DFT results

crystal; space group; system; functional; remark; E_vac − E_CBM [eV]; measured
ZrMo2O8; P-3m1; sheet, 1 layer; r²SCAN+D3(BJ); -; 5.49; -
ordered ThSe0.5S2.5; Pm, #6; nanosheet, layer number N = 1; r²SCAN+rVV10; doubtful; 4.41; -
GeBi2Te4; R3m; sheet, 2 layers; r²SCAN+rVV10; doubtful; 4.22; -
SC16 GaAs(001) surface; -; 10.6 Å thick layer; HSE03; -; 3.98; GaAs (F-43m): electron affinity 4.07 eV (p-type)
ordered Hf0.5Ti0.5NiSn(110) surface; Pmn2_1, #31; 3.8 Å thick layer; WC; -; 3.99; -
ordered Ga0.5Al0.5Sb0.25As0.75(11-20) surface; R3m, #160; 6.2 Å thick layer; DFT (PBE); -; 4.77; -
SiO2; Cc; (010) surface, 13.2 Å film; RPBE; -; 4.33; SiO2 (amorphous): electron affinity 0.9 eV (300 K, approximate)
In2GaAlN4; Cm; (010) surface, 6.7 Å film; DFT (PBE); -; 4.45; -
9R-ZnS(11-20) surface; -; 5.7 Å thick layer; DFT (PBEsol); -; 3.44; ZnS (phase not stated): electron affinity 3.9 eV (300 K)
GdO; F-43m; (110) surface, 7.6 Å film; DFT (PBE); not the ground state; 2.65; -
CrSiTe3; -; Fe substituting for Cr in a sheet, 1 in 6; DFT (PBEsol); -; 4.79; -
Au1 H4 Li3 O4; Cm, #8; nanosheet, layer number N = 1; PBE0@PBE; doubtful; 1.99; -
As2 Cd1 Si1(11-20) surface; R3m, #160; 4.2 Å thick layer; DFT (PBE); -; 4.34; As2 Cd1 Si1 (chalcopyrite, I-42d): electron affinity 3.85 eV
As2 Ga2 In1 P1(100) surface; Imm2, #44; 8.1 Å thick layer; DFT (PBEsol); -; 4.04; -
SnGeSb4Se8; C2/m; sheet, 1 layer; DFT-LDA; -; 5.23; -
O3 Pd1 Sr2; -; (001) surface slab, slab thickness of about 13 Å; HSE06@PBE; -; 2.05; -
Pt2 S6 Sn1; C2/m, #12; nanosheet, layer number N = 1; rev-vdW-DF2; -; 4.86; -
AgInTe2; I-42d; (110) surface, 9.3 Å film; HSE06@PBE; -; 4.02; -
hexagonal diamond (C); -; (10-10) surface plane, slab thickness 4.4 Å, H-passivated; revPBE; -; 0.99; -
Hf3SnS6Se2; -; sheet; r2SCAN meta-GGA; -; 6.02; -
Ge2SiC; R3m; (11-20) surface, 3.5 Å film; DFT (PBE); -; 4.13; -
C1 Si7(11-20) surface; P3m1, #156; 9.1 Å thick layer; DFT (PBE); -; 4.47; -
Ga2 N1 P1(11-20) surface; P3m1, #156; 3.6 Å thick layer; DFT (PBEsol); -; 3.16; -
alpha-SnSe; -; nanosheet, 2 monolayers; DFT-LDA; -; 3.88; SnSe (orthorhombic (GeS-type, Pnma)): electron affinity 4.03 eV ((100) face, photoemission plus optical absorption)